Calculated properties

At the GGA-PBEsol level, LaTiSi$_{2}$ (lanthanum titanium silicide) (Pmn2$_{1}$) (biaxially strained by +1% in the (001) plane) shows a DOS near E$_{F}$ (about ±0.2 eV) of 0.669 states/eV per atom, an energy difference ΔE with respect to the unstrained lattice of 2.723 meV per atom and a mean biaxial stress (tension positive) of 2.140 GPa.
According to revPBE, Ca$_{2}$TiSnO$_{6}$ (calcium titanium tin oxide) (P4mm) has a computed direct band gap of 2.667 eV.
At the r²SCAN level, Zr2CN (R-3m) (+1.5% biaxial strain in the (0001) plane) shows a DOS near E$_{F}$ (about ±0.2 eV) of 0.240 states/eV per atom and an average band velocity magnitude at E$_{F}$ of 8.511 10⁵ m/s.
At the LDA level, CdSnSe$_{2}$ (cadmium tin selenide) (P4mm) shows a formation enthalpy of -0.2 eV/atom.
According to SevenNet-l3i5 (machine-learned potential), TiGe (titanium germanide) (F$\bar{4}$3m) (remark: doubtful: the cell is unstable against strain in DFT) has an elastic stiffness coefficient c$_{11}$ of 38.61 GPa, an elastic stiffness coefficient c$_{12}$ of 35.59 GPa and an elastic stiffness coefficient c$_{44}$ of -1.07 GPa.
At the MS2 level, CaMg intermetallic (Imma) (remark: doubtful: it includes the strain energy of another functional's geometry) shows an E − E(R$\bar{3}$m ordering) of -31.58 meV per atom.
According to GFN1-xTB (tight binding), Co8GeSi3 (Imm2) (at 4 GPa) has an average volume per atom of 11 Å3/atom.
According to MS2, a 2D slab of MoTe$_{2}$ (molybdenum(IV) telluride) (remark: doubtful) has an electron effective mass m* of 0.57 m_e.
At the GGA-PBEsol level, ZrN (zirconium(III) nitride) (P6$_{3}$/mmc) (uniaxial strain ∥ [0001]: -1%) shows an average volume per atom of 12 Å3/atom. When unstrained ZrN (Fm-3m) is measured, the volume is 11.99 Å³/atom (diffraction).
According to GGA-PBEsol, zinc-blende GaP (F-43m) has an average volume per atom of 21 Å3/atom. Experiment gives GaP (F-43m) a volume of 20.24 Å³/atom (diffraction).
At the LDA level, W$_{2}$MoO$_{6}$ (tungsten molybdenum oxide) (P3m1) shows a computed electronic band gap of 0.3 eV.
According to PET-OMat-S (machine-learned potential), ReRu (P3m1) has an elastic stiffness coefficient c$_{44}$ of 164.1 GPa.
According to PBE+D3+SOC, wurtzite cadmium monosulfide (remark: doubtful: it includes the strain energy of another functional's geometry) has a total energy per atom referenced to the zinc-blende (B3) structure of -0.44 meV per atom.
At the GGA-PBEsol level, Zn$_{6}$SSe$_{5}$ (P3m1) shows a lowest Γ-point phonon frequency excluding acoustic modes (imaginary reported as negative) of 32.74 1/cm.
According to GGA-PBE, Nb$_{5}$Cu$_{4}$Si$_{4}$ (niobium copper silicide) (I4/m) (biaxially strained by -0.5% in the (001) plane) has a perpendicular strain ε$_{⊥}$ along the (001) normal of 0.441 %.
According to PBE+U, Rb$_{4}$Mn$_{3}$O$_{6}$ (rubidium manganese oxide) (P$\bar{1}$) has a magnetization M of 0.0 μB/atom.
At the SevenNet-l3i5 (machine-learned potential) level, Ta$_{3}$Nb$_{2}$C$_{5}$ (tantalum niobium carbide) (Cm) (uniaxial strain ∥ [001]: +1.5%) shows an energy difference ΔE with respect to the unstrained lattice of 2.573 meV per atom and a uniaxial tensile stress (negative in compression) of 4.662 GPa.
At the r²SCAN level, VRu2NbO8 (Pm) (on the lattice of VTa2NbO8) (remark: doubtful: the average over energy may be far from the value at the Fermi level itself, and can even change the other way) shows a DOS near E$_{F}$ (about ±0.4 eV) of 0.376 states/eV per atom.
According to GFN1-xTB (tight binding), Ge5Si3 (P3m1) (+3.6% uniaxial strain along [1-100], other dimensions held) has an energy difference ΔE with respect to the unstrained lattice of 11.34 meV per atom and a uniaxial tensile stress (negative in compression) of 4.151 GPa.
According to GGA-PBEsol, w-BN (P63mc) (-1.6% biaxial strain in the (11-20) plane) has a computed direct band gap of 8.122 eV. In experiments on BN (hexagonal (h-BN), P63/mmc), the smallest direct gap is 6.4 eV (film, 300 K, photocurrent spectroscopy).
At the GGA-PBE level, C14 Mn$_{2}$Ti (biaxially strained by -1% in the (0001) plane) shows a computed electronic band gap of 0.0 eV.
According to SevenNet-0 (machine-learned potential), AuScSe$_{2}$ (gold scandium selenide) (P3m1) (remark: doubtful: it relaxed to a cell whose proportions differ from the given one's by over 8%) has an average volume per atom of 28 Å3/atom.
According to PBE+U, K2Bi2Cr2O7 (C2/m) has a computed band gap on the k-point mesh, which may exceed the true gap (0 if below 0.1 eV) of 1.17 eV.
At the GGA-PBE level, a 2D slab of ReW$_{2}$S$_{3}$Se$_{3}$ (remark: doubtful) shows a DOS near E$_{F}$ (about ±0.2 eV) of 0.422 states/eV per atom and a spin polarisation near the Fermi level of 22.77 %.